Simulation summary

Q: What does DFT (PBE) give for C15 LaRh$_2$ [Fd-3m, No. 227]?
A: The lattice parameter along the a axis is 7.698 Å.
In experiments on LaRh2 (Fd-3m), a = 7.646 Å (C15, X-ray diffraction).

Q: What does hybrid DFT (HSE06) give for orthoferrite samarium ferrite [Pnma, No. 62] (on the r2SCAN+U structure) (remark: 4f levels left out)?
A: The computed band-gap energy is 3.6 eV.
In the lab, it shows an optical gap of 2.06 eV.

Task: estimate the DFT (PBE) result for marcasite iron ditelluride.
Answer: lattice parameter along the a axis 5.258 Å, unit cell dimension b 6.257 Å and c 3.895 Å
Experiment gives FeTe2 (Pnnm) a = 5.26 Å (ε, oP6, on the paper's own axes).

Task: estimate the r²SCAN-L result for cubic caesium lead chloride.
Answer: V/N 36 Å³ per atom
Experiment gives it a volume of 35.22 Å³/atom (diffraction).

Q: What does hybrid DFT (HSE06) give for Co2B [I4/mcm] (remark: in its own antiferromagnetic order)?
A: The magnetic moment is 0.0 μB per atom.
In the lab, Co2B (I4/mcm) shows a saturation moment per atom of 0.5222 μB (single crystal, easy-axis spontaneous magnetization from Arrott-Belov plots).

Q: What does RPBE give for cubic barium metastannate [Pm-3m, No. 221]?
A: The aggregate shear modulus is 82.6 GPa, the aggregate Young's modulus is 202 GPa, the ν (polycrystalline) is 0.222, the C$_{11}$ is 226 GPa, the C$_{12}$ is 68.7 GPa and the C$_{13}$ is 68.7 GPa.
When it is measured, the shear modulus is 99.9 GPa (ceramic, 298 K, 95% dense), the Young's modulus is 244 GPa (ceramic, 298 K, 95% dense) and the Poisson's ratio is 0.221 (polycrystal, 95% dense, ultrasonic pulse-echo).

Q: What does RPBE give for wolframite InTaO4 [P2/c]?
A: The aggregate shear modulus is 63.5 GPa, the aggregate Young's modulus is 168 GPa, the ν (polycrystalline) is 0.320, the C$_{11}$ is 228 GPa, the C$_{12}$ is 120 GPa and the C$_{13}$ is 125 GPa.

Q: What does DFT (r2SCAN) give for CeSn$_3$ [Pm-3m, No. 221]?
A: The V/N is 27 Å³ per atom.
When it is measured, the volume is 26.14 Å³/atom (diffraction).